PW91 run on Al8C3Ge3 (C2/m) finished: DOS near EF (about ±0.4 eV) = 0.217 states/eV per atom
MACE-MPA-0 (machine-learned potential) run on RuNiGeSi (Pmn21, orthorhombic), -3% uniaxial strain along [100] finished: strain energy Es = 4.609 meV atom⁻¹, uniaxial stress (tension positive) = -3.728 GPa
DFT (r2SCAN) run on Ni-Ag-Cu-Sn compound Ni4AgCuSn2 (R-3m, rhombohedral) finished: mean atomic volume = 13.7 Å³/atom
TPSS run on tungsten titanium ruthenium oxide W2TiRuO8 (P2/m, monoclinic) (remark: doubtful: it includes the strain energy of another functional's geometry) finished: formation energy per atom = -1.97 eV/atom
PBE+D3(BJ) run on ordered WSe1.25Te0.75 (Cm, monoclinic), +1.5% uniaxial strain along [001] finished: distance from Te to its farthest first-shell neighbor = 2.735 Å, mean transverse normal strain = -0.249 %
DFT-LDA run on SnSiMoO6 (R3, rhombohedral) (remark: doubtful: it includes the strain energy of another functional's geometry) finished: formation energy per atom = -2.18 eV/atom
PET-OMAD-S (machine-learned potential) run on Sn3Si7 (I-4m2), -0.75% uniaxial strain along [001] finished: mean atomic volume = 23.7 Å³/atom
PET-OMAD-S (machine-learned potential) run on ordered Sc0.5Ga0.375Al0.125N (Pm, monoclinic) finished: formation energy per atom = -1.26 eV/atom
HSE06@PBE run on ordered Hg0.5Zn0.5S (P63mc, hexagonal) finished: calculated Eg (direct) = 1.360 eV
MACE-MPA-0 (machine-learned potential) run on InGaAl3N5 (R3m), -1% biaxial strain in the (0001) plane finished: strain energy Es = 2.903 meV atom⁻¹, mean in-plane stress (negative in compression) = -3.991 GPa
DFT (PBE) run on lutetium rhodium boride LuRh3B2 (P6/mmm, hexagonal) finished: mean atomic volume = 13.1 Å³/atom
DFT (PBEsol) run on Ni5AuZn6 (Pmmm), -1% uniaxial strain along [100] finished: DOS near EF (about ±0.4 eV) = 0.348 states/eV per atom, strain energy Es = 0.416 meV atom⁻¹, uniaxial stress (tension positive) = -0.740 GPa
DFT-LDA run on Cu-Al compound CuAl2 (Fm-3m, cubic), on the lattice of PtAl2 finished: calculated VBM–CBM gap = 0.00 eV; vs experiment: unstrained CuAl2 (CuAl2 type, I4/mcm): band gap = 0 eV (a metal, no gap)
HSEsol run on BiSbTe3, freestanding sheet finished: ionization energy = 5.46 eV
MACE-MPA-0 (machine-learned potential) run on 4H-Au (P63/mmc, hexagonal) finished: mean atomic volume = 18.1 Å³/atom; vs experiment: Au (Fm-3m): volume = 16.96 Å³/atom (diffraction)
DFT (PBE) run on ordered CaW0.5Mo0.5O4 (C2, monoclinic), -0.5% biaxial strain in the (010) plane finished: mean atomic volume = 14.2 Å³/atom
PET-MAD-S 1.6+D3(BJ) (machine-learned potential) run on AuSbF4 (Cmmm, orthorhombic) finished: formation energy per atom = -1.55 eV/atom
DFT (PBE) run on CaMg2PBi (P3m1, trigonal), +1.2% biaxial strain in the (11-20) plane finished: directionally averaged hole effective mass (harmonic mean) = 0.207 m_e
DFT (PBEsol) run on ordered Zr0.25Ti0.75O2 (Pm, monoclinic), -2% uniaxial strain along [100] finished: distance from Zr to its farthest first-shell neighbor = 2.141 Å, mean transverse normal strain = 0.227 %
WC run on magnesium manganese germanide MgMnGe (P4/nmm, tetragonal), -1.5% uniaxial strain along [001] finished: DOS near EF (about ±0.2 eV) = 0.578 states/eV per atom, spin polarization near the Fermi level = -24.31 %, largest local magnetic moment (spin contribution) = 2.075 μB; vs experiment: unstrained MgMnGe (P4/nmm): ordered moment = 3.3 μB (powder, for Mn, 2 K, neutron diffraction)
DFT (PBE) run on marcasite-type RuTe2 (Pnnm, orthorhombic) (remark: without LO-TO splitting) finished: ω_max(Γ) = 233 1/cm; vs experiment: RuTe2 (Pa-3): highest zone-centre phonon = 247 cm⁻¹ (single crystal, 80 K, far-infrared reflectance peak)
DFT-LDA run on simple cubic Bi finished: DOS near EF (about ±0.4 eV) = 0.640 states/eV per atom
DFT (PBEsol) run on Ba3B2As4 (P212121, orthorhombic), +2% biaxial strain in the (010) plane finished: a = 4.862 Å, b lattice parameter = 13.28 Å, c-axis length = 17.23 Å, crystal density = 4.378 g/cm3, mean nearest-neighbour (NN) spacing = 2.307 Å, min. As–1NN distance = 1.860 Å
PBE0 run on WMoS2Se2 (P-6m2), +1.2% biaxial strain in the (0001) plane finished: calculated VBM–CBM gap = 1.49 eV; vs experiment: WMoS2Se2 (alloy, P63/mmc): optical gap = 1.74 eV (nanostructure, UV-Vis absorbance)